GGA-PBEsol predicts that B6 Sr1 (#221) ([110] axis strained by -2.25%, remaining dimensions unchanged) (remark: without LO-TO splitting) has a maximum zone-center phonon frequency (no LO-TO splitting) of 1265 cm-1.
PET-OMat-S (machine-learned potential) gives B3 Co2 (#194) (remark: without LO-TO splitting) a maximum zone-center phonon frequency (no LO-TO splitting) of 684 cm-1.
SevenNet-l3i5 (machine-learned potential) gives La4 Mo1 Sb1 Se2 (#10) (remark: without LO-TO splitting) a maximum zone-center phonon frequency (no LO-TO splitting) of 292 cm-1.
MACE-MPA-0 (machine-learned potential) predicts that Gd1 O4 W1 (#65) (remark: without LO-TO splitting) has a maximum zone-center phonon frequency (no LO-TO splitting) of 769 cm-1.
MACE-MPA-0 (machine-learned potential) gives Ca2 O7 Sb2 (#4) (remark: without LO-TO splitting) a maximum zone-center phonon frequency (no LO-TO splitting) of 747 cm-1.
DFT-LDA gives beta′-CuZn (-0.75% biaxial strain parallel to (111)) (remark: without LO-TO splitting) a maximum zone-center phonon frequency (no LO-TO splitting) of 249 cm-1.
GGA-PBEsol predicts that Ge1 Mn1 Sc1 (#139) (remark: without LO-TO splitting) has a maximum zone-center phonon frequency (no LO-TO splitting) of 290 cm-1.
r²SCAN predicts that PdS (P63/mmc) (-2% biaxial strain in the (0001) plane) (remark: without LO-TO splitting) has a maximum zone-center phonon frequency (no LO-TO splitting) of 224 cm-1. In experiments on unstrained PdS (tetragonal PdS, P42/m), the highest zone-centre phonon is 400.1 cm⁻¹ (ceramic, 10 K, Raman scattering).
MACE-MPA-0 (machine-learned potential) gives Ti5WCu4 (P4/mmm) (remark: without LO-TO splitting) a maximum zone-center phonon frequency (no LO-TO splitting) of 226 cm-1.
rVV10 predicts that C16H20S2 (#2) (remark: doubtful: the cell isn't fully relaxed; without LO-TO splitting) has a maximum zone-center phonon frequency (no LO-TO splitting) of 3126 cm-1.
GGA-PBEsol gives Cd1 P1 Sb1 (#160) (remark: without LO-TO splitting) a maximum zone-center phonon frequency (no LO-TO splitting) of 249 cm-1.
rVV10 gives Mo3 Se4 (#166) (remark: not the ground state; without LO-TO splitting) a maximum zone-center phonon frequency (no LO-TO splitting) of 222 cm-1.
GGA-PBEsol gives Al1 As2 In1 (#156) (remark: without LO-TO splitting) a maximum zone-center phonon frequency (no LO-TO splitting) of 342 cm-1.
MACE-MPA-0 (machine-learned potential) predicts that Fe2 Ni9 Pt1 (#123) (remark: without LO-TO splitting) has a maximum zone-center phonon frequency (no LO-TO splitting) of 257 cm-1.
MACE-MPA-0 (machine-learned potential) gives Co1 Ni4 Pt1 (#47) (remark: without LO-TO splitting) a maximum zone-center phonon frequency (no LO-TO splitting) of 248 cm-1.
DFT-LDA gives MgZnS2 (P3m1) (remark: without LO-TO splitting) a maximum zone-center phonon frequency (no LO-TO splitting) of 376 cm-1.
MACE-MPA-0 (machine-learned potential) gives AuInSb (I4mm) (remark: without LO-TO splitting) a maximum zone-center phonon frequency (no LO-TO splitting) of 93 cm-1.
MACE-MPA-0+D3(BJ) (machine-learned potential) gives CO2-III (#64) (at 6 GPa) (remark: without LO-TO splitting) a maximum zone-center phonon frequency (no LO-TO splitting) of 2387 cm-1. As measured, CO2 (alpha-CO2 (cubic), Pa-3) has a highest zone-centre phonon of 2344 cm⁻¹ (film, 65 K, infrared transmission spectroscopy).
GGA-PBEsol predicts that Au4 Nb1 Zn3 (#123) (remark: without LO-TO splitting) has a maximum zone-center phonon frequency (no LO-TO splitting) of 191 cm-1.
MACE-MPA-0 (machine-learned potential) gives Mn6Zn7 (R-3m) (remark: not the ground state; without LO-TO splitting) a maximum zone-center phonon frequency (no LO-TO splitting) of 317 cm-1.
GGA-PBEsol predicts that Ge2 Pt3 Si1 Zr3 (#189) (remark: without LO-TO splitting) has a maximum zone-center phonon frequency (no LO-TO splitting) of 314 cm-1.
r2SCAN+rVV10 predicts that C12H20CoN2O12 (C2/m) (remark: without LO-TO splitting) has a maximum zone-center phonon frequency (no LO-TO splitting) of 3541 cm-1.
GGA-PBEsol gives Cd2ZnS2Se (P3m1) (at 4.5 GPa) (remark: without LO-TO splitting) a maximum zone-center phonon frequency (no LO-TO splitting) of 329 cm-1.
SevenNet-l3i5 (machine-learned potential) gives Ge2 Np1 Ru2 (#139) (remark: without LO-TO splitting) a maximum zone-center phonon frequency (no LO-TO splitting) of 259 cm-1.